DFT (PBEsol) run on Pb2ZrNbO6 (space group P4/mmm), -1.5% uniaxial strain along [110] finished: lattice constant a = 4.082 Å, lattice constant c = 8.195 Å, density = 8.450 g/cm³, mean distance to the nearest neighbour = 2.188 Å, shortest distance from Nb to its first shell of neighbours = 1.991 Å, longest distance from Nb to its first shell of neighbours = 2.041 Å
DFT (PBEsol) run on orthorhombic InAlAsBi (space group Pmm2), -3% biaxial strain parallel to (100) finished: lattice constant a = 4.449 Å, lattice constant b = 4.280 Å, lattice constant c = 6.036 Å, density = 6.149 g/cm³, mean distance to the nearest neighbour = 2.585 Å, shortest distance from As to its first shell of neighbours = 2.522 Å
DFT (PBEsol) run on hexagonal ordered Ge1.5Si1.5N4 (space group P-6), -1.5% biaxial strain parallel to (0001) finished: lattice constant a = 7.716 Å, lattice constant c = 3.015 Å, density = 4.425 g/cm³, mean distance to the nearest neighbour = 1.753 Å, shortest distance from Ge to its first shell of neighbours = 1.812 Å, longest distance from Ge to its first shell of neighbours = 1.839 Å
PBE+U run on orthorhombic Mn2OF3 (space group Imma) finished: lattice constant a = 6.325 Å, lattice constant b = 6.984 Å, lattice constant c = 6.786 Å
DFT (PBE) run on orthorhombic ordered Sn0.5Ge0.25Si0.25 (space group Pmm2), -0.75% [100] uniaxial strain finished: lattice constant a = 4.255 Å, lattice constant b = 4.344 Å, lattice constant c = 6.200 Å, density = 4.899 g/cm³, mean distance to the nearest neighbour = 2.582 Å, shortest distance from Si to its first shell of neighbours = 2.511 Å
DFT (PBEsol) run on Ru3Co6Cu5 (space group P3m1), -1% uniaxial strain along [0001] finished: lattice constant a = 2.562 Å, lattice constant c = 28.20 Å, density = 10.10 g/cm³, mean distance to the nearest neighbour = 2.466 Å, shortest distance from Co to its first shell of neighbours = 2.393 Å, longest distance from Co to its first shell of neighbours = 2.562 Å
PBE+D3(BJ) run on tetragonal SrHI (space group P4/nmm) finished: lattice constant a = 4.303 Å, density = 4.741 g/cm³, mean distance to the nearest neighbour = 2.794 Å; vs measured: a = 4.362, c = 8.433 Å (PbFCl type), density 4.43 g/cm³ (PbClF type, 298 K)
DFT (PBEsol) run on rhombohedral Fe2BiAsO6 (space group R3), spin-polarized, FM finished: lattice constant a = 5.406 Å, lattice constant c = 13.87 Å, density = 6.978 g/cm³, mean distance to the nearest neighbour = 1.916 Å
DFT (PBEsol) run on LaSb2FeO6 (space group R3), at 7.5 GPa finished: lattice constant a = 5.838 Å, lattice constant c = 13.24 Å, density = 6.809 g/cm³, mean distance to the nearest neighbour = 2.059 Å, shortest distance from O to its first shell of neighbours = 1.994 Å, longest distance from O to its first shell of neighbours = 2.268 Å
DFT (PBE) run on hexagonal LiIO3 (space group P63), -1% biaxial strain parallel to (0001) finished: lattice constant a = 5.467 Å, lattice constant c = 5.288 Å, density = 4.412 g/cm³, mean distance to the nearest neighbour = 1.886 Å, shortest distance from I to its first shell of neighbours = 1.836 Å, longest distance from I to its first shell of neighbours = 1.836 Å; vs measured: unstrained LiIO3 (hexagonal, P63): density 4.487 g/cm³; unstrained LiIO3 (α, P63): a = 5.481, c = 5.171 Å (single crystal)
DFT (PBEsol) run on hexagonal HfZr5N6 (space group P-6m2) finished: lattice constant a = 3.153 Å, lattice constant c = 16.28 Å, density = 8.515 g/cm³, mean distance to the nearest neighbour = 2.268 Å
DFT (PBEsol) run on orthorhombic MnNiSSe (space group Pmc21), -1% [100] uniaxial strain finished: lattice constant a = 3.687 Å, lattice constant b = 5.625 Å, lattice constant c = 6.545 Å, density = 5.497 g/cm³, mean distance to the nearest neighbour = 2.207 Å, shortest distance from Se to its first shell of neighbours = 2.347 Å
DFT (PBEsol) run on Nb4AsP3 (space group C2), +1.6% biaxial strain in the (001) plane finished: lattice constant a = 4.813 Å, lattice constant b = 11.54 Å, lattice constant c = 4.707 Å, density = 6.854 g/cm³, mean distance to the nearest neighbour = 2.531 Å, shortest distance from As to its first shell of neighbours = 2.557 Å
DFT (PBEsol) run on monoclinic NaLiMn2O4 (space group P2), -1% [001] uniaxial strain finished: lattice constant a = 2.817 Å, lattice constant b = 5.993 Å, lattice constant c = 4.685 Å, density = 4.279 g/cm³, mean distance to the nearest neighbour = 1.975 Å, shortest distance from O to its first shell of neighbours = 1.876 Å
PBE+D3(BJ) run on trigonal MoReS4 (space group P-3m1), P = 2 GPa finished: lattice constant a = 3.116 Å, lattice constant c = 23.44 Å, density = 6.917 g/cm³, mean distance to the nearest neighbour = 2.390 Å, shortest distance from Re to its first shell of neighbours = 2.379 Å, longest distance from Re to its first shell of neighbours = 2.409 Å
DFT (PBEsol) run on monoclinic Al4SnO8 (space group C2/m), +1.5% biaxial strain parallel to (001) finished: lattice constant a = 11.85 Å, lattice constant b = 3.053 Å, lattice constant c = 9.338 Å, density = 4.176 g/cm³, mean distance to the nearest neighbour = 1.835 Å, shortest distance from Al to its first shell of neighbours = 1.773 Å
DFT (PBE) run on orthorhombic ordered Si0.5Ge0.5 (space group Imm2) finished: lattice constant a = 3.961 Å, lattice constant b = 3.966 Å, lattice constant c = 16.76 Å, density = 3.812 g/cm³, mean distance to the nearest neighbour = 2.410 Å
PBE+D3(BJ) run on PbSnSb2 (space group R3m), at 1 GPa finished: lattice constant a = 4.377 Å, lattice constant c = 27.92 Å, density = 6.124 g/cm³, mean distance to the nearest neighbour = 2.845 Å, shortest distance from Pb to its first shell of neighbours = 2.948 Å, longest distance from Pb to its first shell of neighbours = 2.948 Å
DFT (PBE) run on W2MoO9 (space group P-3m1), +3% biaxial strain in the (0001) plane finished: lattice constant a = 5.578 Å, lattice constant c = 6.407 Å, density = 5.844 g/cm³, mean distance to the nearest neighbour = 1.931 Å, shortest distance from W to its first shell of neighbours = 1.934 Å, longest distance from W to its first shell of neighbours = 1.934 Å
PBE+U run on monoclinic YFeSi2O7 (space group C2) finished: lattice constant a = 6.658 Å, lattice constant b = 8.582 Å, lattice constant c = 4.692 Å, β of the conventional cell = 101.1 °
DFT (PBEsol) run on cubic KMnF3, collinear AFM, moments changing sign from one (001) plane to the next finished: lattice constant a = 4.170 Å, density = 3.459 g/cm³, mean distance to the nearest neighbour = 2.256 Å; vs measured: KMnF3 (Pm-3m): a = 4.187 Å (240 K, diffraction); KMnF3 (perovskite, Pm-3m): density 3.42 g/cm³
DFT (PBEsol) run on fct PtFe, P = 3 GPa finished: lattice constant a = 3.158 Å, lattice constant c = 2.686 Å, density = 15.56 g/cm³, mean distance to the nearest neighbour = 2.606 Å, shortest distance from Fe to its first shell of neighbours = 2.606 Å, longest distance from Fe to its first shell of neighbours = 2.686 Å; vs measured: PtFe (CuAu type (L1_0), P4/mmm) at ambient pressure: a = 2.719, c = 3.722 Å (primitive tetragonal cell, c/a = 1.369); PtFe (tetraferroplatinum, P4/mmm) at ambient pressure: density 15.07 g/cm³
DFT (r2SCAN) run on rhombohedral Hf3Nb2N5 (space group R-3m) finished: lattice constant a = 3.157 Å, lattice constant c = 38.86 Å, density = 11.75 g/cm³, mean distance to the nearest neighbour = 2.229 Å, shortest distance from Nb to its first shell of neighbours = 2.231 Å, longest distance from Nb to its first shell of neighbours = 2.238 Å
DFT (r2SCAN) run on ordered W0.25Mo0.75O3, 2D sheet, +2% in-plane uniaxial strain perpendicular to the shortest lattice vector finished: lattice constant a = 3.748 Å, lattice constant b = 7.597 Å, mean distance to the nearest neighbour = 1.800 Å, height between the outermost atoms = 6.306 Å, shortest distance from O to its first shell of neighbours = 1.662 Å, longest distance from O to its first shell of neighbours = 1.965 Å